r²SCAN+D3(BJ) predicts that eta-Sn₄Au [#68] (under biaxial strain of -0.8% in the (001) plane) has a volume of 24.7 Å³ per atom. Experiment gives unstrained Sn4Au (Aea2) a volume of 24.84 Å³/atom (diffraction).

DFT (PBEsol) predicts that ScRhZn4 [F-43m] (-1.2% uniaxial strain along [001]) (remark: without LO-TO splitting) has a top optical phonon of 353 cm⁻¹.

hybrid DFT (HSE06) gives HfBaAs₂O₈ [#12] a density of 5.076 g/cm³, a mean distance to the nearest neighbour of 1.794 Å, a lattice constant a of 8.735 Å, a lattice constant b of 5.565 Å, a lattice constant c of 7.999 Å and a β of the conventional cell of 92.61 °.

DFT (PBEsol) predicts that Bi₂ZnF₈ [#12] has an energy of formation of -2.38 eV per atom.

hybrid DFT (HSE06) predicts that SnNbSr₂O₆ [#87] has a calculated band gap of 0.00 eV.

CAM-B3LYP gives CuYOS [#129] a calculated band gap of 5.95 eV.

hybrid DFT (HSE06) predicts that HgLiRbTe [#216] has a calculated band gap of 1.93 eV.

TM predicts that Ca₂SrBaP₂O [#107] (under uniaxial strain of -0.5% in the [001] direction) has an energy relative to the unstrained cell of 0.225 meV/atom and a uniaxial stress, positive in tension of -0.469 GPa.

PBEsol on HSE06 bands with spin–orbit coupling predicts that AlGa₃P₄ [#115] (under biaxial strain of +0.75% in the (001) plane) (remark: doubtful) has an electron mobility at 300 K (mean over directions) of 355.5 cm²/(V s), an electron mobility at 300 K (in the strained plane, on average) of 508.8 cm²/(V s), an electron mobility at 300 K (normal to the strained plane) of 48.88 cm²/(V s), a hole mobility at 300 K (mean over directions) of 245.7 cm²/(V s), a hole mobility at 300 K (in the strained plane, on average) of 229.1 cm²/(V s) and a hole mobility at 300 K (normal to the strained plane) of 278.9 cm²/(V s).

DFT (r2SCAN) predicts that CaSn2S3 [I4/mmm] has a volume of 24.3 Å³ per atom.

optB88-vdW gives Au₃V [#221] a volume of 17.5 Å³ per atom.

DFT (r2SCAN) predicts that MnAu5 [Cmmm] has an energy of formation of -0.15 eV per atom.